Computed values

When Ba2ZrS4 (space group I4/mmm) (-0.5% biaxial strain in the (001) plane) is calculated with DFT-PBEsol, the computed minimum direct band gap is 0.598 eV. When Sr2TiPbO6 (space group P4/mmm) (6 GPa) is calculated with PBE0, the computed minimum direct band gap is 3.194 eV. When SrMg2Bi2 (space group P-3m1) (under uniaxial strain of +2.4% in the [11-20] direction) is calculated with DFT-PBEsol, the computed minimum direct band gap is 0.463 eV. When InGa4AlAs6 (space group P3m1) (under uniaxial strain of -1% in the [0001] direction) is calculated with HSE06@PBE, the computed minimum direct band gap is 1.035 eV. We ran DFT (LDA) on α-quartz SiO2 ((11-20) biaxial strain, ε_∥ = +3%, ε_⊥ = 0) and found that its computed minimum direct band gap is 6.154 eV. Experimentally, unstrained SiO2 (P42/mnm) has an optical gap of 8.75 eV (single crystal, 290 K, optical absorption threshold). When a sheet of WSeTe (+2.4% biaxial strain in its plane) is calculated with HSE06@PBE, the computed minimum direct band gap is 1.498 eV. We ran HSEsol on BaCaTi2O6 (space group Fm-3m) (under biaxial strain of +2% in the (110) plane) and found that its computed minimum direct band gap is 3.104 eV. When Cd3SSeTe (space group P3m1) (under biaxial strain of +3% in the (0001) plane) is calculated with DFT (LDA) (remark: doubtful: the gap is so narrow that the bands may be crossed or inverted), the computed minimum direct band gap is 0.062 eV. We ran DFT-PBEsol on AlB2PAs2 (space group P3m1) and found that its computed minimum direct band gap is 1.552 eV. We ran DFT (LDA) on Al3Ga4As7 (space group R3m) and found that its computed minimum direct band gap is 0.807 eV. We ran PBE0@PBE on CuAu-ordered Ga2AsP (under biaxial strain of -4.5% in the (001) plane) and found that its computed minimum direct band gap is 2.835 eV. When GaP0.5As0.5 (alloy, F-43m) is measured, the smallest direct gap is 2.04 eV (polycrystal, 1e+17 carriers per cm³, 300 K, electroreflectance). When MgZnO2 (space group P4mm) (+1.5% uniaxial strain along [001]) is calculated with GW (G₀W₀@PBE), the computed minimum direct band gap is 4.578 eV. Experimentally, MgZnO2 (alloy, P63mc) has a band gap of 4.5 eV (film).